First-principles data

GGA-PBE gives ZrNbN₂ (P4/mmm) a lowest zone-center optical phonon frequency (negative if imaginary) of 128.3 cm^-1.
rev-vdW-DF2 predicts that GeBi4Te7 (P-3m1) has a directionally averaged hole effective mass (harmonic mean) of 0.086 mₑ.
LDA predicts that cubic perovskite BaCrO₃ (Pm3̄m) (remark: not the ground state; doubtful: it includes the strain energy of another functional's geometry) has a ΔHf of -2.64 eV atom⁻¹.
GGA-PBEsol gives IrPtSi₂ (Pmc2₁) a cell parameter a of 3.544 angstrom, a length of lattice vector b of 6.020 angstrom, a c lattice constant of 5.437 angstrom, a density ρ of 12.70 g cm⁻³, a ⟨dNN⟩ of 2.408 angstrom and a min. Si–1NN distance of 2.398 angstrom.
GGA-PBEsol predicts that Cs₂S₃ (Cmc2₁) (+2% biaxial strain in the (010) plane) has a longest center-to-vertex distance in the S coordination polyhedron of 2.090 angstrom and a strain perpendicular to the (010) plane of -2.161 %.
PET-OMat-S (machine-learned potential) gives Si₃CSn₂ (P3m1) (+3% biaxial strain in the (0001) plane) an average volume per atom of 22.3 Å3/atom.
GGA-PBEsol predicts that TiAl (P6̄m2) (+1.6% biaxial strain in the (11-20) plane) has a lowest zone-center optical phonon frequency (negative if imaginary) of 160.6 cm^-1.
GGA-PBEsol predicts that In6N5P (P3m1) (+1.6% biaxial strain in the (0001) plane) has a density of states within about 0.4 eV of the Fermi energy of 0.065 states/eV per atom, an E_strained − E_unstrained of 5.293 meV atom⁻¹ and an avg. in-plane stress (+ = tension) of 3.208 GPa.
PET-OMAD-S (machine-learned potential) predicts that AlH₃ (R3̄c) (+1% uniaxial strain along [0001]) has an average volume per atom of 8.1 Å3/atom. As measured, unstrained AlH3 (Pnnm) has a volume of 9.52 Å³/atom (293 K, diffraction).
BLYP gives LaAuAl₃ (I4mm) (at 6 GPa) a density of states within about 0.2 eV of the Fermi energy of 0.272 states/eV per atom.
GGA-PBE predicts that Al₂PAs (P4̄m2) has a calculated bandgap energy of 1.27 eV.
PBE+D3(BJ) predicts that CuSnO₂ (Imma) has a density of states within about 0.2 eV of the Fermi energy of 0.430 states/eV per atom, an electron spin polarization in an energy window around EF of 8.83 % and a highest spin moment of any atom of 0.390 μ_B.
r²SCAN predicts that WZn₃ (Pm3̄m) has a density of states within about 0.2 eV of the Fermi energy of 0.203 states/eV per atom and an average Fermi velocity of 6.324 10⁵ m/s.
GGA-PBEsol gives Pt6GeSi2 (P-62m) a cell parameter a of 6.621 angstrom, a c lattice constant of 3.491 angstrom, a density ρ of 16.28 g cm⁻³, a ⟨dNN⟩ of 2.439 angstrom, a min. Pt–1NN distance of 2.368 angstrom and a longest center-to-vertex distance in the Pt coordination polyhedron of 2.874 angstrom.
PET-OMAD-S (machine-learned potential) predicts that In₃Ga₂N₅ (R3m) has an average volume per atom of 13.9 Å3/atom.
HSE03 gives quartz-type GeO₂ a calculated direct band gap of 4.894 eV. Experiment gives it a band gap of 6.6 eV (hexagonal, quartz type).
GGA-PBEsol predicts that CoSe (P6₃/mmc) (at 8 GPa) has a lowest zone-center optical phonon frequency (negative if imaginary) of 117.4 cm^-1.
r²SCAN gives LaYAlScO₆ (R3) a ΔHf of -3.59 eV atom⁻¹.
GW (G0W0@PBE) predicts that cubic SrTiO3 (Pm-3m) (-2% biaxial strain in the (111) plane) has a calculated bandgap energy of 3.35 eV. In the lab, unstrained SrTiO3 (Pm-3m) shows a band gap of 3.2 eV (bulk).
PET-OMAD-S (machine-learned potential) gives SiGa (P6₃/mmc) an average volume per atom of 17.8 Å3/atom.
rev-vdW-DF2 gives SnGeS₂ (P2₁/m) (on the lattice of SnGeSe2) a directionally averaged hole effective mass (harmonic mean) of 0.502 mₑ.
PET-MAD-S 1.6 (machine-learned potential) predicts that zinc-blende GaBi (F-43m) has a polycrystalline longitudinal sound velocity of 3.224 km/s, a shear sound speed (polycrystalline) of 1.824 km/s and a Debye temperature ΘD from the average sound velocity of 190.0 K.
LDA predicts that K₂PtSeS (Pmmm) (-0.8% biaxial strain in the (001) plane) has a lowest zone-center optical phonon frequency (negative if imaginary) of 38.08 cm^-1.
revPBE predicts that a sheet of WTe2 has a lowest zone-center optical phonon frequency (negative if imaginary) of 117.3 cm^-1.